| compound | space group | functional | compression modulus [GPa] | measured |
|---|---|---|---|---|
| SnSiC2 | R3m | PET-MAD-S 1.6+D3(BJ) (machine-learned potential) | 176 | - |
| rock-salt zinc oxide | - | PET-OMat-S (machine-learned potential) | 160 | bulk modulus 202.5 GPa (powder, 300 K, high-pressure X-ray diffraction) |
| rhombohedral InBPAs | R3m | DFT (r2SCAN) | 84 | - |
| Co3Pt | Pm-3m | EAM (force field) | 193 | - |
| zinc-blende SiGe | F-43m | AM05 | 80 | - |
| In3GaSe4 | P3m1 | PET-OMat-S+D3(BJ) (machine-learned potential) | 28 | - |
| orthorhombic AlSc4Y3N8 | Pmmm | DFT (PBEsol) | 192 | - |
| monoclinic Ti3NbHf2C6 | C2/m | MACE-MPA-0 (machine-learned potential) | 262 | - |